{"compound": "bcc Cr", "method": "TPSS", "cell volume per atom [Å³/atom]": 11.2, "expt.": "volume 11.99 Å³/atom (diffraction)"}
{"compound": "HfW2N", "space_group": "P4/nmm", "method": "HSE06 hybrid DFT", "cell volume per atom [Å³/atom]": 13.8}
{"compound": "RhC₆N₆H₃", "space_group": "#162", "method": "HSE06 hybrid DFT", "cell volume per atom [Å³/atom]": 13.8}
{"compound": "GaLa₆LuO", "space_group": "#216", "method": "DFT (PBEsol)", "cell volume per atom [Å³/atom]": 28.3}
{"compound": "W3Pt", "space_group": "Pm-3n", "system": "+1% biaxial strain in the (001) plane", "method": "EAM (force field)", "cell volume per atom [Å³/atom]": 16.8}
{"compound": "HgS₃Se₂Zn₄", "space_group": "#44", "method": "PET-OMat-S (machine-learned potential)", "cell volume per atom [Å³/atom]": 22.8}
{"compound": "Pb₃SnTe₅Zn", "space_group": "#160", "method": "MACE-MPA-0 (machine-learned potential)", "cell volume per atom [Å³/atom]": 33.3}
{"compound": "SrPdF6", "space_group": "R-3", "method": "r2SCAN meta-GGA", "cell volume per atom [Å³/atom]": 15.0}
{"compound": "PdNiSn4", "space_group": "P4/mmm", "system": "+2.25% uniaxial strain along [001]", "method": "SevenNet-l3i5 (machine-learned potential)", "cell volume per atom [Å³/atom]": 22.3}
{"compound": "CoMn", "space_group": "#62", "method": "r2SCAN meta-GGA", "cell volume per atom [Å³/atom]": 10.1}
{"compound": "AuNaO₄Sr₂", "space_group": "#123", "method": "r2SCAN meta-GGA", "cell volume per atom [Å³/atom]": 14.8}
{"compound": "Cd2Hg3ZnS6", "space_group": "Cm", "system": "at 4 GPa", "method": "HSE06 hybrid DFT", "cell volume per atom [Å³/atom]": 23.4}
{"compound": "AlGa₂N₂P", "space_group": "#156", "system": "pressure: 5 GPa", "method": "r2SCAN meta-GGA", "cell volume per atom [Å³/atom]": 13.4}
{"compound": "Cl₆PdSr", "space_group": "#166", "method": "PET-MAD-S 1.6 (machine-learned potential)", "remark": "doubtful: it relaxed to a cell whose proportions differ from the given one's by over 8%", "cell volume per atom [Å³/atom]": 29.9}
{"compound": "AlMn₄Ti", "space_group": "#216", "method": "r2SCAN meta-GGA", "cell volume per atom [Å³/atom]": 12.1}
{"compound": "HfTe₂", "space_group": "#186", "method": "DFT-LDA", "cell volume per atom [Å³/atom]": 28.1}